Computed values

Formula & Space group & Functional & Result & lab value \\
\hline
TlH2F3 & C2/c, #15 & hybrid DFT (HSE06) & calculated least direct gap 5.84 eV; calculated band gap with spin-orbit coupling 5.60 eV; calculated least direct gap with spin-orbit coupling 5.62 eV & - \\
PuNaGe2Br8 & P2/m, #10 & r2SCAN+rVV10 & calculated least direct gap 1.06 eV; calculated band gap with spin-orbit coupling 0.85 eV & - \\
yttrium hafnium oxide Y4Hf3O12 & P-1, #2 & hybrid DFT (HSE06) & calculated least direct gap 6.13 eV; calculated band gap with spin-orbit coupling 6.11 eV; calculated least direct gap with spin-orbit coupling 6.12 eV & - \\
C7H11NO4 & P21, #4 & r2SCAN+rVV10 & calculated least direct gap 5.08 eV & - \\
intermetallic Cs2Rb2ZnBi2 & R-3m, #166 & hybrid DFT (HSE06) & calculated least direct gap 1.09 eV; calculated band gap with spin-orbit coupling 0.59 eV; calculated least direct gap with spin-orbit coupling 0.59 eV & - \\
NaC3H2O3N3·H2O & P-1, #2 & hybrid DFT (HSE06) & calculated least direct gap 6.17 eV; calculated band gap with spin-orbit coupling 6.17 eV & optical gap = 5.06 eV (powder, UV/Vis absorption edge) \\
cubic perovskite ZnAgF3 & - & hybrid DFT (HSE06) & calculated least direct gap 4.57 eV; calculated band gap with spin-orbit coupling 3.81 eV & - \\
RbBa2N15 & P2/c, #13 & hybrid DFT (HSE06) & calculated least direct gap 5.18 eV; calculated band gap with spin-orbit coupling 5.10 eV & - \\
Ba2InSbO & P21/m & hybrid DFT (HSE06) & calculated least direct gap 0.68 eV; calculated band gap with spin-orbit coupling 0.52 eV; calculated least direct gap with spin-orbit coupling 0.66 eV & - \\
iron scandium osmium oxide Fe2ScOsO8 & Cmmm, #65 & hybrid DFT (HSE06) & calculated least direct gap 1.42 eV & - \\
yttrium copper sulfide YCu3S3 & P-31m, #162 & DFT (r2SCAN) & calculated least direct gap 1.74 eV & YCu3S3 (trigonal, P-3): band gap = 1.78 eV (conductivity) \\
bismuth gallium aluminum oxide Bi2GaAlO6 & P21/c, #14 & DFT (r2SCAN) & calculated least direct gap 3.41 eV; calculated band gap with spin-orbit coupling 2.50 eV & - \\
K2CeScTe4 & P2/m & hybrid DFT (HSE06) & calculated least direct gap 1.84 eV & - \\
potassium sodium cerium chloride KNaCeCl6 & P-31c, #163 & r2SCAN+rVV10 & calculated least direct gap 1.94 eV & - \\
RbPoO3H & P-1, #2 & hybrid DFT (HSE06) & calculated least direct gap 4.79 eV; calculated band gap with spin-orbit coupling 4.06 eV; calculated least direct gap with spin-orbit coupling 4.43 eV & - \\
CdSiAs2 & P-4m2, #115 & hybrid DFT (HSE06) & calculated least direct gap 0.25 eV; calculated band gap with spin-orbit coupling 0.15 eV; calculated least direct gap with spin-orbit coupling 0.15 eV & CdSiAs2 (I-42d): band gap = 1.6 eV; CdSiAs2 (chalcopyrite, I-42d): band gap = 1.51 eV \\
Li2CrCl4 & C2/c & hybrid DFT (HSE06) & calculated least direct gap 3.43 eV & - \\
rubidium cadmium beryllium fluoride RbCdBe2F8 & C2/m, #12 & hybrid DFT (HSE06) & calculated least direct gap 2.85 eV & - \\
TeSeO4 & Pmmn, #59 & hybrid DFT (HSE06) & calculated least direct gap 4.13 eV; calculated band gap with spin-orbit coupling 3.81 eV; calculated least direct gap with spin-orbit coupling 4.09 eV & - \\
calcium cerium thorium phosphide Ca3Ce2ThP6 & C2/m, #12 & hybrid DFT (HSE06) & calculated least direct gap 1.34 eV; calculated band gap with spin-orbit coupling 1.04 eV; calculated least direct gap with spin-orbit coupling 1.29 eV & - \\
C14H16N2O & P-1, #2 & hybrid DFT (HSE06) & calculated least direct gap 3.25 eV; calculated band gap with spin-orbit coupling 3.25 eV & - \\
InGeBr3 & Cmcm, #63 & hybrid DFT (HSE06) & calculated least direct gap 2.47 eV; calculated band gap with spin-orbit coupling 2.36 eV & - \\
CoGaIO6 & P-31c & DFT (r2SCAN) & calculated least direct gap 1.26 eV; calculated band gap with spin-orbit coupling 1.26 eV & - \\
VWSe2S2 & P-6m2 & hybrid DFT (HSE06) & calculated least direct gap 1.27 eV; calculated band gap with spin-orbit coupling 0.71 eV & - \\